Calculated properties

1. MgZn2O3 [#119]: PBEsol on HSE06 bands + SOC (remark: doubtful) 300 K electron mobility averaged over x, y and z 243.9 cm² V⁻¹ s⁻¹, ab-plane electron mobility μ_e at T = 300 K 245.5 cm² V⁻¹ s⁻¹, 300 K electron mobility along the crystallographic c-axis 240.8 cm² V⁻¹ s⁻¹, average electron mobility in the strained plane at 300 K 245.5 cm² V⁻¹ s⁻¹, electron mobility μ_e normal to the strain plane at 300 K 240.8 cm² V⁻¹ s⁻¹
2. LaRuIn5 [P4/mmm]: PET-MAD-S 1.6 (machine-learned potential) elastic stiffness constant C44 45.54 GPa, Poisson's ratio (Hill) 0.233, v_L (polycrystal) 3.929 km/s, S-wave velocity of the polycrystalline material 2.319 km/s, Debye temperature from elastic constants 265.6 K
3. ε-TaN [#189], -0.8% biaxial strain in the (0001) plane: hybrid DFT (HSE06) (remark: without LO-TO splitting) ω_max(Γ) 732 1/cm
4. Sc2InSe [#160]: DFT-PBEsol incompressibility 74 GPa
5. VAu2 [#63]: HSEsol volume per atom 16 A^3/atom; vs measured: volume 15.93 Å³/atom (diffraction)
6. ordered In0.5Ga0.5S [#160], -1% biaxial strain in the (0001) plane: r2SCAN+D3(BJ) volume per atom 23 A^3/atom
7. Pd2AgSn2 [#164]: hybrid DFT (HSE06) (remark: without LO-TO splitting) ω_max(Γ) 202 1/cm
8. VGe [#198]: DFT-PBEsol total EPC strength λ 0.290, mean free path l_e of conduction electrons at 300 K 5.728 nm
9. Sc4HfNbCo6 [#139]: hybrid DFT (HSE06) D(E) averaged from about 0.4 eV below to about 0.4 eV above E_F 0.347 states/eV per atom, spin polarisation in the vicinity of the Fermi level 30.58 %, largest local spin magnetic moment μ_spin 1.617 μ_B
10. Ba2LuFeO6 [#225]: DFT (r2SCAN) (remark: not the ground state) largest local spin magnetic moment μ_spin 2.490 μ_B
11. ordered InSn0.5Ge0.5Te2 [#10]: HISS+SOC calculated band gap 0.0 eV
12. 2H-SiC [P63mc], -0.75% biaxial strain in the (11-20) plane: DFT (r2SCAN) E(ε) − E(0) 2.179 meV/atom, mean in-plane stress σ_∥ (positive = tensile) -4.453 GPa
13. B20 MnSi: DFT-PBEsol volume per atom 11 A^3/atom; vs measured: volume 11.82 Å³/atom (diffraction)
14. Mg3PtGa3Ge2 [P-62m]: HISS volume per atom 17 A^3/atom
15. CsK2Br3 [#164]: DFT-PBEsol formation enthalpy -1.9 eV per atom
16. MgCdZn2O4 [Cmmm]: SevenNet-0 (machine-learned potential) volume per atom 11 A^3/atom
17. Cd3SSeTe [#44]: DFT (LDA) formation enthalpy -0.5 eV per atom
18. ordered Pb2CuSe0.5Te2.5 [#156]: hybrid DFT (HSE06) calculated band gap 0.0 eV
19. NbRuIrCo [#47], -1.6% biaxial strain in the (001) plane: r2SCAN+rVV10 volume per atom 13 A^3/atom
20. InSbS4 [#10], -1.5% uniaxial strain along [010]: r2SCAN+rVV10 calculated band gap 0.5 eV
21. TiTaNb2W4 [#12]: DFT-PBEsol room-temperature resistivity 15 uOhm cm
22. ZrNbCSi [#164]: SG4 D(E) averaged from about 0.2 eV below to about 0.2 eV above E_F 0.373 states/eV per atom
23. Hf2N2Se [#71]: DFT-PBEsol formation enthalpy -1.7 eV per atom
24. LiAgAl2Se3Te [#1]: DFT (LDA) (remark: doubtful: it includes the strain energy of another functional's geometry) formation enthalpy -0.7 eV per atom